Q: What does DFT-PBE give for a (11-20) film of GaAlN2 (about 8 Å thick, with In for the outermost Ga)?
A: The ionization potential is 5.2 eV.

Task: estimate the DFT-PBEsol result for the (010) face of BiSeI (bismuth selenide iodide) (Pnma, No. 62) (6.3 Å thick film).
Answer: ionization potential 5.5 eV
In the lab, BiSeI (Pnma) shows an ionisation energy of 6.3 eV (approximate; BiOI contamination observed on sample surface).

Q: What does DFT-PBEsol give for the (11-20) face of Mg$_{4}$S$_{2}$SeTe (P3m1, No. 156) (10.5 Å thick film)?
A: The ionization potential is 5.6 eV.

Q: What does LAK give for the (010) surface of MgSn2O3 (P21/m) (6.0 Å film)?
A: The ionization potential is 4.8 eV.

Task: estimate the DFT-r2SCAN result for a two-dimensional crystal of 1T-hafnium(IV) selenide (N = 3 layers).
Answer: ionization potential 5.8 eV

Task: estimate the HSE06@PBE result for the (100) surface of NaBiS2 (Fdd2) (10.2 Å film).
Answer: ionization potential 5.4 eV

Q: What does DFT-PBE give for the (100) face of KO$_{3}$Cl (Pnma, No. 62) (6.9 Å thick film)?
A: The ionization potential is 6.6 eV.

Q: What does DFT-PBEsol give for the (11-20) surface of CdGePAs (R3m) (8.2 Å film)?
A: The ionization potential is 5.1 eV.

Q: What does r²SCAN+D3(BJ)-ATM give for the (110) face of antifluorite potassium monoxide (4.5 Å thick film)?
A: The ionization potential is 2.3 eV.

Q: What does rVV10 give for a slab cut parallel to the (001) plane of PbS (lead sulphide) (thickness ≈ 12 Å, Cd substituted for the outermost Pb)?
A: The ionization potential is 5.1 eV.

Q: What does DFT-PBE give for the (110) face of chalcopyrite copper indium selenide (8.3 Å thick film)?
A: The ionization potential is 5.0 eV.
Experiment gives CuInSe2 (I-42d) an ionisation energy of 5.65 eV (single crystal, (011) face, photoelectron spectroscopy).

Q: What does PBEsol+D3(BJ) give for a two-dimensional crystal of rhombohedral bismuth triselenide (R-3m, No. 166) (layer number N = 1)?
A: The ionization potential is 5.8 eV.

Q: What does DFT-r2SCAN give for the (010) face of MgSiP$_{2}$ (magnesium silicon diphosphide) (Pna2$_{1}$, No. 33) (12.1 Å thick film)?
A: The ionization potential is 5.9 eV.

Q: What does DFT-PBE give for the (0001) face of InScO$_{3}$ (R-3, No. 148) (14.5 Å thick film)?
A: The ionization potential is 6.1 eV.

Task: estimate the PBE0 result for a two-dimensional crystal of ordered Hf$_{0.4}$Zr$_{0.6}$S$_{2}$.
Answer: ionization potential 7.4 eV

Q: What does DFT-r2SCAN give for the (010) surface of SnSi2Ge3 (Imm2) (12.1 Å film, hydrogen-capped)?
A: The ionization potential is 4.3 eV.

Q: What does DFT-r2SCAN give for a sheet of SnPtS4?
A: The ionization potential is 6.4 eV.

Task: estimate the DFT-PBEsol result for the (001) face of TiSiO$_{4}$ (titanium orthosilicate) (P2/c, No. 13) (6.7 Å thick film).
Answer: ionization potential 6.0 eV

Q: What does HSE06@PBE give for the (110) surface of zinc-blende AlAs (F-43m) (10.1 Å film)?
A: The ionization potential is 5.7 eV.
As measured, AlAs (F-43m) has an ionisation energy of 6 eV.

Q: What does DFT-PBEsol give for the (100) face of SnSrN$_{2}$ (P4/nmm, No. 129) (8.0 Å thick film)?
A: The ionization potential is 3.8 eV.

Q: What does DFT-HSE06 give for the (11-20) surface of InGaSb2 (P3m1) (11.1 Å film)?
A: The ionization potential is 5.0 eV.

Q: What does optB88-vdW give for a sheet of WS2?
A: The ionization potential is 5.9 eV.

Q: What does DFT-HSE06 give for the (001) face of CsI$_{3}$ (caesium triiodide) (Pnma, No. 62) (15.7 Å thick film)?
A: The ionization potential is 6.8 eV.

Task: estimate the PBE+D3(BJ) result for a two-dimensional crystal of BiSbSeTe$_{2}$ (R3m, No. 160) (layer number N = 1) (remark: doubtful).
Answer: ionization potential 5.1 eV

Q: What does DFT-r2SCAN give for the (100) face of PdCs$_{2}$I$_{6}$ (I4/mmm, No. 139) (9.2 Å thick film)?
A: The ionization potential is 6.1 eV.

Q: What does DFT-HSE06 give for the (100) face of ZrHfSr$_{2}$O$_{6}$ (I4/m, No. 87) (8.6 Å thick film)?
A: The ionization potential is 6.8 eV.

Q: What does DFT-r2SCAN give for the (11-20) face of wurtzite cadmium(II) sulfide (P6$_{3}$mc, No. 186) (8.3 Å thick film)?
A: The ionization potential is 6.4 eV.
When CdS (P63mc) is measured, the ionisation energy is 7.21 eV.

Task: estimate the DFT-PBEsol result for the (11-20) face of Mg$_{2}$AsCl (R3m, No. 160) (8.7 Å thick film).
Answer: ionization potential 5.3 eV

Q: What does DFT (LDA) give for the (100) face of Li$_{3}$SbO$_{4}$ (lithium orthoantimonate) (I4/mmm, No. 139) (6.2 Å thick film)?
A: The ionization potential is 6.0 eV.

Q: What does r²SCAN+D3(BJ) give for a two-dimensional crystal of MoWS$_{3}$Te (Pm, No. 6) (N = 2 layers) (remark: doubtful)?
A: The ionization potential is 6.0 eV.

Task: estimate the HSE06@PBE result for the (111) surface of Mg2Si (Fm-3m) (14.6 Å film).
Answer: ionization potential 3.5 eV

Q: What does DFT-r2SCAN give for a two-dimensional crystal of SnGeSeTe (Pm, No. 6) (N = 2 layers) (remark: doubtful)?
A: The ionization potential is 3.6 eV.